DFT results

When orthorhombic Ho<sub>4</sub>Ni<sub>3</sub>Ge<sub>12</sub> [#25] is calculated with PBE, the unit-cell edge length a is 4.049 Å, the unit-cell edge length b is 4.066 Å and the lattice parameter c is 21.52 Å.
We ran PBEsol on hexagonal InBiS<sub>2</sub> [#187] (under an applied pressure of 3 GPa) and found that its unit-cell edge length a is 3.673 Å, its lattice parameter c is 8.733 Å, its mass density is 6.313 g cm⁻³, its average distance from each atom to its closest neighbor is 2.635 Å, its shortest Bi nearest-neighbour distance is 2.765 Å and its longest Bi–X distance (X = first-shell neighbor) is 2.765 Å.
When MnCoNi6 [C2/m] is calculated with PBE, the unit-cell edge length a is 7.923 Å, the unit-cell edge length b is 3.551 Å, the lattice parameter c is 7.096 Å, the mass density is 8.668 g cm⁻³, the average distance from each atom to its closest neighbor is 2.485 Å and the cell angle beta (conventional cell) is 116.6 °.
When orthorhombic CaHoMn<sub>2</sub>O<sub>6</sub> [#31] is calculated with PBE+U, the unit-cell edge length a is 7.526 Å, the unit-cell edge length b is 5.556 Å and the lattice parameter c is 5.336 Å.
We ran PBEsol on monoclinic Mg<sub>2</sub>GeSiO<sub>6</sub> [#9] (biaxial ε<sub>∥</sub> = +2.4%, (010) plane) and found that its unit-cell edge length a is 9.743 Å, its unit-cell edge length b is 8.742 Å, its lattice parameter c is 5.209 Å, its mass density is 3.754 g cm⁻³, its average distance from each atom to its closest neighbor is 1.761 Å and its shortest Mg nearest-neighbour distance is 2.021 Å.
We ran PBEsol on trigonal ordered W<sub>0.5</sub>Mo<sub>0.5</sub>N [#164] (under uniaxial strain of +3% in the [1-100] direction) and found that its unit-cell edge length a is 2.891 Å, its lattice parameter c is 5.654 Å, its mass density is 12.73 g cm⁻³, its average distance from each atom to its closest neighbor is 2.171 Å, its shortest N nearest-neighbour distance is 2.169 Å and its longest N–X distance (X = first-shell neighbor) is 2.187 Å.
When tetragonal GaN<sub>5</sub>O<sub>14</sub> [#82] (biaxial ε<sub>∥</sub> = +4.5%, (001) plane) is calculated with r2SCAN+D3(BJ), the unit-cell edge length a is 9.601 Å, the lattice parameter c is 5.553 Å, the mass density is 2.360 g cm⁻³, the average distance from each atom to its closest neighbor is 1.267 Å, the shortest Ga nearest-neighbour distance is 1.877 Å and the longest Ga–X distance (X = first-shell neighbor) is 1.877 Å. Experimentally, unstrained GaN5O14 (I-4) has a = 9.277, c = 6.115 Å (single crystal, 298 K, single-crystal X-ray diffraction).
We ran PBE on monoclinic PdNi<sub>3</sub>Si<sub>4</sub> [#6] and found that its unit-cell edge length a is 5.312 Å, its unit-cell edge length b is 3.367 Å, its lattice parameter c is 5.798 Å, its mass density is 6.323 g cm⁻³, its average distance from each atom to its closest neighbor is 2.322 Å and its cell angle beta (conventional cell) is 90.28 °.
When monoclinic SnGeSi<sub>4</sub>N<sub>8</sub> [#6] (under uniaxial strain of +2.4% in the [100] direction) is calculated with PBE, the unit-cell edge length a is 8.075 Å, the unit-cell edge length b is 3.031 Å, the lattice parameter c is 7.953 Å, the mass density is 4.102 g cm⁻³, the average distance from each atom to its closest neighbor is 1.776 Å and the shortest Sn nearest-neighbour distance is 1.952 Å.
We ran LDA on hexagonal IrRh<sub>3</sub> [#187] and found that its unit-cell edge length a is 2.668 Å, its lattice parameter c is 17.43 Å, its mass density is 15.48 g cm⁻³ and its average distance from each atom to its closest neighbor is 2.662 Å.
When trigonal Ge<sub>2</sub>As<sub>2</sub>Te<sub>5</sub> [#164] is calculated with rev-vdW-DF2, the unit-cell edge length a is 4.153 Å, the lattice parameter c is 16.64 Å, the mass density is 6.234 g cm⁻³, the average distance from each atom to its closest neighbor is 2.916 Å, the shortest Te nearest-neighbour distance is 2.860 Å and the longest Te–X distance (X = first-shell neighbor) is 3.032 Å. In the lab, it shows a = 4.084, c = 17.01 Å (trigonal) and a density of 6.3 g/cm³ (trigonal, X-ray density).
When tetragonal TiTaNbCo<sub>9</sub> [#99] (biaxial ε<sub>∥</sub> = -1%, (001) plane) is calculated with PBE, the unit-cell edge length a is 3.579 Å, the lattice parameter c is 10.93 Å, the mass density is 10.11 g cm⁻³, the average distance from each atom to its closest neighbor is 2.528 Å, the shortest Co nearest-neighbour distance is 2.525 Å and the longest Co–X distance (X = first-shell neighbor) is 2.577 Å.
We ran PBE on monoclinic ordered In<sub>0.5</sub>Ga<sub>0.5</sub>As [#5] (ordered variant in P-4m2) and found that its unit-cell edge length a is 13.41 Å, its unit-cell edge length b is 5.947 Å, its lattice parameter c is 8.467 Å, its mass density is 5.214 g cm⁻³ and its average distance from each atom to its closest neighbor is 2.554 Å.
When monoclinic W<sub>3</sub>MoGeSi<sub>7</sub> [#8] (biaxial ε<sub>∥</sub> = +3.6%, (001) plane) is calculated with r2SCAN, the unit-cell edge length a is 12.92 Å, the unit-cell edge length b is 3.341 Å, the lattice parameter c is 8.412 Å, the mass density is 8.785 g cm⁻³, the average distance from each atom to its closest neighbor is 2.600 Å and the shortest W nearest-neighbour distance is 2.607 Å.
We ran PBE on tetragonal SrBeTiPb<sub>2</sub> [#129] (biaxial ε<sub>∥</sub> = -0.75%, (001) plane) (remark: doubtful) and found that its unit-cell edge length a is 4.582 Å, its lattice parameter c is 11.68 Å, its shortest Pb nearest-neighbour distance is 2.566 Å and its out-of-plane strain normal to (001) is 0.639 %.
When Pb2MnTeO6 [I4/mmm] is calculated with PBE+U, the unit-cell edge length a is 5.796 Å and the lattice parameter c is 8.176 Å.
When tetragonal La<sub>2</sub>NiS<sub>4</sub> [#139] (under uniaxial strain of -1% in the [001] direction) is calculated with PBE, the unit-cell edge length a is 4.708 Å, the lattice parameter c is 14.58 Å, the mass density is 4.776 g cm⁻³, the average distance from each atom to its closest neighbor is 2.624 Å, the shortest Ni nearest-neighbour distance is 2.354 Å and the longest Ni–X distance (X = first-shell neighbor) is 2.354 Å.
We ran PBE on orthorhombic NbVN<sub>2</sub> [#51] (biaxial ε<sub>∥</sub> = +1.5%, (010) plane) and found that its unit-cell edge length a is 5.459 Å, its unit-cell edge length b is 2.875 Å, its lattice parameter c is 5.081 Å, its mass density is 7.158 g cm⁻³, its average distance from each atom to its closest neighbor is 2.155 Å and its shortest N nearest-neighbour distance is 2.149 Å.
When trigonal TlCoAlF<sub>6</sub> [#150] is calculated with PBE+U, the unit-cell edge length a is 9.341 Å and the lattice parameter c is 5.036 Å.
When orthorhombic TiTaCoAl<sub>3</sub> [#38] (biaxial ε<sub>∥</sub> = +1.5%, (010) plane) is calculated with r2SCAN, the unit-cell edge length a is 4.006 Å, the unit-cell edge length b is 3.629 Å, the lattice parameter c is 12.32 Å, the mass density is 6.835 g cm⁻³, the average distance from each atom to its closest neighbor is 2.634 Å and the shortest Ta nearest-neighbour distance is 2.727 Å.
We ran rev-vdW-DF2 on monoclinic NiGa<sub>2</sub>S<sub>4</sub> [#12] (under uniaxial strain of +1% in the [010] direction) and found that its unit-cell edge length a is 6.255 Å, its unit-cell edge length b is 3.650 Å, its lattice parameter c is 11.99 Å, its mass density is 3.961 g cm⁻³, its average distance from each atom to its closest neighbor is 2.284 Å and its shortest S nearest-neighbour distance is 2.234 Å.
We ran PBEsol on ilmenite-type ZnSnO3 [R-3] and found that its unit-cell edge length a is 5.315 Å, its lattice parameter c is 14.04 Å, its mass density is 6.731 g cm⁻³, its average distance from each atom to its closest neighbor is 2.033 Å, its shortest O nearest-neighbour distance is 2.029 Å and its longest O–X distance (X = first-shell neighbor) is 2.284 Å. Experiment gives ZnSnO3 (R-3) a = 5.284, c = 14.091 Å (ilmenite, powder X-ray diffraction).
When Ti2GaAl [Cmmm] is calculated with PBEsol, the unit-cell edge length a is 5.567 Å, the unit-cell edge length b is 7.955 Å, the lattice parameter c is 2.799 Å, the mass density is 5.156 g cm⁻³, the average distance from each atom to its closest neighbor is 2.783 Å and the shortest Ga nearest-neighbour distance is 2.783 Å.
When CuSiN2 [I-42d] (pressure: 2.5 GPa) is calculated with PBE, the unit-cell edge length a is 4.460 Å, the lattice parameter c is 8.166 Å, the mass density is 4.892 g cm⁻³, the average distance from each atom to its closest neighbor is 1.818 Å and the mean distance between the copper site and the 4 closest atoms is 2.030 Å.